Simulation summary

C7H6ClNO2 [#2] (3 GPa) was studied in CHGNet 0.3.0+D3(BJ) (machine-learned potential), where its cell volume per atom equals 9 Å³/atom. Measurements on C7H6ClNO2 (P-1) at ambient pressure find a volume of 10.99 Å³/atom (293 K, diffraction).
InGa3PNAs2 [#25] was studied in PET-OMAD-S (machine-learned potential), where its cell volume per atom equals 20 Å³/atom.
Within GGA-PBEsol, ordered Sc0.5In0.5N [#156] (-3.6% strain along the [0001] axis, no transverse cell relaxation) is found to have an effective mass of electrons of 0.18 m_e.
Within MACE-MPA-0 (machine-learned potential), intermetallic Hf3Fe2Cu [#123] is found to have a G_VRH of 59.19 GPa, a polycrystalline Young's modulus (Hill) of 154.8 GPa, a second-order elastic constant C11 of 219.9 GPa, a second-order elastic constant C12 of 78.90 GPa, a second-order elastic constant C13 of 96.91 GPa and a second-order elastic constant C33 of 222.8 GPa.
V5Ru4Pt [P4/mmm] was studied in GGA-PBEsol, where its D(E) averaged from about 0.2 eV below to about 0.2 eV above EF equals 1.633 states/eV per atom, its spin polarisation of the electronic states near the Fermi level equals 9.94 % and its largest atomic spin magnetic moment equals 0.298 Bohr magnetons.
Within PET-OMat-S (machine-learned potential), Y4SiSe3 [#139] is found to have a G_VRH of 42.13 GPa, a polycrystalline Young's modulus (Hill) of 105.8 GPa, a second-order elastic constant C11 of 184.8 GPa, a second-order elastic constant C12 of 19.37 GPa, a second-order elastic constant C13 of 19.65 GPa and a second-order elastic constant C33 of 165.4 GPa.
intermetallic AlTaNb2W4 [#12] was studied in RPA@r²SCAN, where its ΔEf equals 0.0 eV/atom.
Ga4NP2As [Pmm2] was studied in GFN1-xTB (tight binding), where its cell volume per atom equals 20 Å³/atom.
ScB4N5 [I-4] was studied in PET-MAD-S 1.6+D3(BJ) (machine-learned potential), where its ΔEf equals -1.1 eV/atom.
Within SevenNet-l3i5 (machine-learned potential), intermetallic TiIr2 [#141] is found to have a second-order elastic constant C44 of 104.3 GPa, a Voigt-Reuss-Hill Poisson ratio ν_VRH of 0.349, a longitudinal wave velocity of the polycrystalline aggregate of 4.809 km/s, a transverse elastic wave velocity in the polycrystal of 2.317 km/s and a Debye temperature from elastic wave velocities of 315.6 K.
intermetallic HfZrPt2Pd4 [#123] ((110) in-plane biaxial strain of -1.6%) was studied in r²SCAN, where its cell volume per atom equals 16 Å³/atom.
intermetallic Zr4CuIn3 [#123] was studied in SevenNet-0 (machine-learned potential) (remark: without LO-TO splitting), where its top zone-centre optical mode equals 166 cm^-1.